Calculated properties

PBEsol predicts that rutile TiO₂ ([001] axis strained uniaxially by +2%) has a lattice constant a of 4.563 angstrom, a unit cell dimension c of 3.002 angstrom, a D_calc of 4.244 g/cm3, a mean nearest-neighbor separation of 1.960 angstrom, a shortest bond length from O to its first coordination sphere of 1.960 angstrom and a maximum distance from O to its first-shell neighbors of 1.966 angstrom. Experimentally, unstrained TiO2 (rutile, P42/mnm) has a = 4.58, c = 2.95 Å and a density of 4.17 g/cm³.

r2SCAN gives TlTaS₃ (Pnma) a lattice constant a of 9.335 angstrom, a lattice constant b of 3.520 angstrom, a unit cell dimension c of 14.46 angstrom, a D_calc of 6.732 g/cm3 and a mean nearest-neighbor separation of 2.511 angstrom. Measurements on it find a = 9.228, b = 3.503, c = 14.209 Å (diffraction, on the paper's own axes).

PBEsol gives Heusler MnCo₂Si (Fm-3m) a lattice constant a of 5.560 angstrom, a D_calc of 7.764 g/cm3, a mean nearest-neighbor separation of 2.407 angstrom, a shortest bond length from Mn to its first coordination sphere of 2.407 angstrom and a maximum distance from Mn to its first-shell neighbors of 2.407 angstrom. As measured, MnCo2Si (Fm-3m) has a = 5.654 Å (L2_1 Heusler).

PBE predicts that TmCoGa₃ (Cmcm) has a lattice constant a of 6.226 angstrom, a lattice constant b of 9.872 angstrom and a unit cell dimension c of 5.603 angstrom.

r2SCAN predicts that TaNb₅C₆ (R32) (at 3 GPa) has a lattice constant a of 5.274 angstrom, a unit cell dimension c of 17.14 angstrom, a D_calc of 8.658 g/cm3 and a mean nearest-neighbor separation of 2.260 angstrom.

r2SCAN gives Cs₂NaLaCl₆ (I4/mmm) a lattice constant a of 7.764 angstrom, a unit cell dimension c of 10.98 angstrom, a D_calc of 3.214 g/cm3 and a mean nearest-neighbor separation of 2.961 angstrom. In the lab, Cs2NaLaCl6 (elpasolite, Fm-3m) shows a density of 3.26 g/cm³ (single crystal, Ce-doped).

PBEsol gives hexagonal diamond Si (P6₃/mmc) ((0001) biaxial strain, ε = -1.5%) a lattice constant a of 3.769 angstrom, a unit cell dimension c of 6.363 angstrom, a D_calc of 2.384 g/cm3, a mean nearest-neighbor separation of 2.326 angstrom, a shortest bond length from Si to its first coordination sphere of 2.326 angstrom and a maximum distance from Si to its first-shell neighbors of 2.361 angstrom. As measured, unstrained Si (phase not stated) has a density of 2.33 g/cm³ (p+ diffused layer). As measured, unstrained Si (δ, hP4, P63/mmc) has a = 3.8, c = 6.28 Å (metastable, decompressed from β-Si).

PBEsol predicts that PdNiSi₂ (Pmn2₁) ([010] axis strained uniaxially by +2.4%) has a lattice constant a of 3.309 angstrom, a lattice constant b of 5.499 angstrom, a unit cell dimension c of 5.853 angstrom, a D_calc of 6.900 g/cm3, a mean nearest-neighbor separation of 2.336 angstrom and a shortest bond length from Si to its first coordination sphere of 2.328 angstrom.

PBE+D3(BJ) predicts that ordered W₀.₅Mo₀.₅O₂ (P-6m2) ((0001) biaxial strain, ε = -2%) has a lattice constant a of 2.767 angstrom, a unit cell dimension c of 10.07 angstrom, a D_calc of 8.554 g/cm3, a mean nearest-neighbor separation of 2.027 angstrom, a shortest bond length from Mo to its first coordination sphere of 2.021 angstrom and a maximum distance from Mo to its first-shell neighbors of 2.021 angstrom.

r2SCAN gives Nb₄TiCN₄ (R3m) (at 2.5 GPa) a lattice constant a of 3.089 angstrom, a unit cell dimension c of 38.24 angstrom, a D_calc of 7.687 g/cm3, a mean nearest-neighbor separation of 2.168 angstrom, a shortest bond length from Nb to its first coordination sphere of 2.162 angstrom and a maximum distance from Nb to its first-shell neighbors of 2.255 angstrom.

PBEsol gives rhombohedral BaTiO₃ (R3m) ((0001) biaxial strain, ε = +1.5%) a lattice constant a of 5.743 angstrom, a unit cell dimension c of 6.925 angstrom, a D_calc of 5.874 g/cm3, a mean nearest-neighbor separation of 2.057 angstrom, a shortest bond length from O to its first coordination sphere of 1.878 angstrom and a maximum distance from O to its first-shell neighbors of 1.878 angstrom. Experiment gives unstrained BaTiO3 (P4mm) a density of 6.01 g/cm³ (ceramic, sintered, made by direct writing, near full density). Experiment gives unstrained BaTiO3 (R3m) a = 5.655, c = 6.955 Å (diffraction).

PBE predicts that FeCo₂Pd (P4mm) has a lattice constant a of 2.640 angstrom, a unit cell dimension c of 7.114 angstrom, a D_calc of 9.384 g/cm3 and a mean nearest-neighbor separation of 2.504 angstrom.

rev-vdW-DF2 predicts that Si₂SeCTe₅ (P3m1) (at 4 GPa) (remark: doubtful: the cell's symmetry or starting geometry may have kept it from a lower structure) has a lattice constant a of 3.787 angstrom, a unit cell dimension c of 16.07 angstrom, a D_calc of 6.529 g/cm3, a mean nearest-neighbor separation of 2.698 angstrom, a shortest bond length from Te to its first coordination sphere of 2.422 angstrom and a maximum distance from Te to its first-shell neighbors of 3.275 angstrom.

LDA predicts that MoPt5 (Cm) has a lattice constant a of 10.26 angstrom, a lattice constant b of 2.752 angstrom, a unit cell dimension c of 6.494 angstrom, a D_calc of 20.16 g/cm3, a mean nearest-neighbor separation of 2.696 angstrom and a conventional-cell β of 105.7 degrees.

PBEsol gives ZrVSe₄ (Pc) a lattice constant a of 6.235 angstrom, a lattice constant b of 6.325 angstrom, a unit cell dimension c of 6.544 angstrom, a D_calc of 5.975 g/cm3, a mean nearest-neighbor separation of 2.524 angstrom and a conventional-cell β of 99.39 degrees.

PBEsol predicts that ScInGaAlO6 (R3) (-1.5% biaxial strain in the (0001) plane) has a lattice constant a of 5.091 angstrom, a unit cell dimension c of 13.93 angstrom, a D_calc of 5.616 g/cm3, a mean nearest-neighbor separation of 1.952 angstrom, a shortest bond length from In to its first coordination sphere of 2.070 angstrom and a maximum distance from In to its first-shell neighbors of 2.270 angstrom.